Computed values

NbZrHfN₃ [No. 107]
functional: DFT (PBEsol)
calculated Eg: 0.0 eV

hexagonal close-packed Y, (101̄1) face, 5.4 Å slab
functional: r2SCAN meta-GGA
calculated Eg: 0.0 eV
experiment: bulk Y (α, P63/mmc): band gap 0 eV (a metal, no gap)

greenockite (CdS)
functional: HSE06@PBE
calculated Eg: 2.0 eV
experiment: band gap 2.41 eV (wurtzite, 300 K)

ScB2, (11-20) film, about 11 Å thick
functional: DFT (PBEsol)
calculated Eg: 0.0 eV

AuPd, slab cut parallel to the (001) plane, parent-cubic {111} orientation, thickness of about 12 Å, with replacement of the outermost palladium by nickel
functional: DFT (PBEsol)
calculated Eg: 0.0 eV

t-HfO₂, (100) face, 8.9 Å slab
functional: HSE06@PBE
calculated Eg: 4.9 eV
experiment: bulk HfO2 (phase not stated): band gap 5.6 eV

PtSnSSe₃, 2D sheet
functional: DFT (PBEsol)
calculated Eg: 0.7 eV

MoWTe₄, 2D sheet
functional: HSE06@PBE
calculated Eg: 1.6 eV

VSnS3Se [P21/m]
functional: DFT (PBE)
calculated Eg: 0.0 eV

rock-salt NaH
functional: r2SCAN meta-GGA
calculated Eg: 4.4 eV

SnZnCu₂Se₃S [No. 1]
functional: rev-vdW-DF2
calculated Eg: 0.0 eV
experiment: Cu2ZnSn(S0.25Se0.75)4 (alloy, kesterite, I-4): optical gap 1.1 eV (film, solar cell absorber, S/(S+Se) ratio by EDS, external quantum efficiency)

AuLiF₆ [No. 148], (101̄0) face, 4.3 Å slab
functional: HSE06@PBE
calculated Eg: 2.4 eV

Sn3Si [P-4m2]
functional: HSE06 hybrid DFT
calculated Eg: 0.2 eV

pyrite-type RuSe₂
functional: r2SCAN meta-GGA
calculated Eg: 0.5 eV
experiment: optical gap 1.0 eV (pyrite, polycrystal)

CdCl₂ [No. 166], 2D sheet, 3-layer
functional: HSE06@PBE
calculated Eg: 5.0 eV
experiment: bulk CdCl2 (R-3m): band gap 6.4 eV (single crystal, near-normal-incidence reflectance)

NiCo₂RuSi₈ [No. 65]
functional: vdW-DF-cx
calculated Eg: 0.0 eV

orthorhombic ZnGeN₂
functional: PBE0@PBE
calculated Eg: 4.0 eV
experiment: band gap 3.2 eV (powder, diffuse reflectance at room temperature)

Ti4SiPd [P-6m2], (11-20) surface, 9.0 Å film
functional: DFT (PBE)
calculated Eg: 0.0 eV

lonsdaleite Ge, (101̄0) face, 13.8 Å thick hydrogen-passivated film
functional: DFT (PBE)
calculated Eg: 0.5 eV

WMo₃Si₈ [No. 71]
functional: DFT (PBEsol)
calculated Eg: 0.0 eV

MoSSe [P63mc]
functional: HSE06@PBE
calculated Eg: 1.1 eV
experiment: MoSSe (P3m1): optical gap 1.78 eV (film, 1 layer, 0 K, photoluminescence of the neutral exciton)

GaZnNi₂ [No. 123], (110) face, 6.1 Å slab
functional: r2SCAN meta-GGA
calculated Eg: 0.0 eV

KF [Fm-3m], (110) surface, 7.5 Å film
functional: PW91
calculated Eg: 4.7 eV
experiment: bulk KF (Fm-3m): band gap 11.0 eV

GeSi₅ [No. 156]
functional: DFT (PBE)
calculated Eg: 0.6 eV